{"formula": "Ruddlesden-Popper Ba2ZrO4", "sg": "I4/mmm", "case": "C substituting for O (next to 2 Zr), 1 in 20", "xc": "DD-r²SCANH", "calculated widest gap near the Fermi level [eV]": 3.190, "calculated gap between filled and empty levels [eV]": 3.190, "net spin moment of the cell [μB]": 2}
{"formula": "CdF2", "sg": "P42/mnm", "case": "Ga substituting for Cd, 1 in 8", "xc": "HSE06 hybrid DFT", "calculated widest gap near the Fermi level [eV]": 4.518, "calculated gap between filled and empty levels [eV]": 0.000, "measured": "undoped CdF2 (Fm-3m): band gap = 7.8 eV (an indirect gap, at an unstated temperature)"}